Q: What does DFT (LDA) give for a Sn₂Cu₂La₃(1 0 0) slab (Immm, #71) (6.6 Å film) (remark: doubtful)?
A: The E_vac − E_F is 3.52 eV.

Task: estimate the HISS result for a Tl₂PdF₆(101̄1) slab (P3̄m1, #164) (10.4 Å film).
Answer: calculated band gap E_g 4.26 eV

Task: estimate the DFT (PBEsol) result for Cr substituting for Ga in L12 Fe3Ga (Pm-3m) (1 in 8) (remark: doubtful).
Answer: density of electronic states g(E) within roughly 0.4 eV on either side of the Fermi level 0.799 states/eV per atom, spin polarisation near the Fermi level -16.69 %, net spin magnetisation per cell 49.84 Bohr magnetons and largest atomic spin magnetic moment 2.273 Bohr magnetons

Task: estimate the DFT (r2SCAN) result for a neutral strontium vacancy (VSr) (site 2 of 2) in MnSr₃N₃ (Cmcm, #63) (28-atom cell).
Answer: mean outward NN displacement Δr around the defect 0.194 angstrom and maximum host-atom displacement 0.274 angstrom

Q: What does hybrid DFT (HSE06) give for Cd2SnO4 (Pbam)?
A: The atomic volume is 12.7 Å³ per atom.
Experiment gives it a volume of 12.51 Å³/atom (diffraction).

Task: estimate the DFT (LDA) result for the (010) surface of CdZn3S4 (Pmn21) (13.4 Å film).
Answer: E_vac − E_VBM 6.02 eV

Q: What does OFR2 give for a ruthenium substitutional on aluminum (RuAl) in 2H-AlCuO₂ (25% Ru)?
A: The net spin magnetisation per cell is 0.940 Bohr magnetons and the largest atomic spin magnetic moment is 0.845 Bohr magnetons.

Q: What does DFT (r2SCAN) give for GaNiLa₂O₆ (C2/m, #12)?
A: The largest atomic spin magnetic moment is 0.914 Bohr magnetons.

Q: What does HSEsol give for SnBeSb₂ (I4̄2d, #122)?
A: The calculated band gap E_g is 0.53 eV.

Task: estimate the TM result for Ag substituting for Rh in IrRhIn2 (P4/mmm) (1 in 8).
Answer: density of electronic states g(E) within roughly 0.4 eV on either side of the Fermi level 0.451 states/eV per atom

Task: estimate the DFT (r2SCAN) result for a Sn₃InAg(1 1 0) slab (C2/m, #12) (12.7 Å film).
Answer: ⟨d_NN⟩ 2.872 angstrom, extent of the slab's atomic coordinates along the surface normal 11.27 angstrom and shortest interatomic distance 2.796 angstrom

Task: estimate the HSE12s result for an ultrathin sheet of Sn₂MoHfSe₈ (C2/m, #12) (1 layer) (remark: not the ground state; doubtful: this k-mesh is coarse for a metal).
Answer: E_vac − E_F 6.17 eV

Q: What does DFT (r2SCAN) give for a tin substitutional on aluminum (SnAl) in Al₃RhSc₃Si₂ (P6̄2m, #189) (1 in 9)?
A: The density of electronic states g(E) within roughly 0.4 eV on either side of the Fermi level is 0.359 states/eV per atom.

Q: What does r2SCAN+rVV10 give for the (010) surface of PbFe2HfO6 (Pmn21) (11.1 Å film) (remark: not the ground state)?
A: The largest atomic spin magnetic moment is 4.035 Bohr magnetons.

Task: estimate the DFT (r2SCAN) result for a chlorine substitutional on carbon (ClC) in α-Ta₂C (16.7% Cl).
Answer: density of electronic states g(E) within roughly 0.4 eV on either side of the Fermi level 0.387 states/eV per atom

Task: estimate the HISS result for a zinc substitutional on copper (ZnCu) (site 1 of 2) in enargite-type Cu₃SbS₄ (1 in 12).
Answer: density of electronic states g(E) within roughly 0.4 eV on either side of the Fermi level 0.140 states/eV per atom

Q: What does DFT (PBEsol) give for a neutral Cd-on-Al antisite (site 1 of 2) in CdAl2S3Se (P1) (35-atom cell)?
A: The net spin magnetisation per cell is 1 Bohr magnetons and the largest atomic spin magnetic moment is 0.129 Bohr magnetons.

Q: What does hybrid DFT (HSE06) give for a neutral C interstitial in AuAgSb (F-43m) (24-atom cell)?
A: The density of electronic states g(E) within roughly 0.4 eV on either side of the Fermi level is 0.308 states/eV per atom.

Q: What does DFT (r2SCAN) give for SnGe₂Si₄ (C2, #5)?
A: The a-axis lattice constant is 5.654 angstrom, the cell length b is 39.84 angstrom and the c is 3.996 angstrom.

Q: What does DFT (LDA) give for a chlorine substitutional on oxygen (ClO) in ScGeO (P4/nmm, #129) (1 in 8) (remark: doubtful: it includes the strain energy of another functional's geometry)?
A: The substitutional energy is 4.71 eV.

Task: estimate the DFT (r2SCAN) result for a W₂Ta₃C₅(0 1 0) slab (Immm, #71) (4.4 Å film).
Answer: specific surface energy 1.52 J/m^2

Task: estimate the r2SCAN+SOC result for a neutral As vacancy in SrAg6As2 (P4/mmm) (36-atom cell, from the pure elements) (remark: doubtful: it includes the strain energy of another functional's geometry).
Answer: energy of formation 0.78 eV

Task: estimate the r2SCAN+rVV10 result for Fe substituting for Pt (next to 12 Cu) in Pt3AgCu8 (Pmmm) (1 in 12).
Answer: substitutional energy 1.30 eV

Task: estimate the hybrid DFT (HSE06) result for a neutral palladium vacancy (VPd) in PdLuLiGe (F4̄3m, #216) (32-atom cell, from the pure elements) (remark: doubtful: it includes the strain energy of another functional's geometry).
Answer: energy of formation 2.11 eV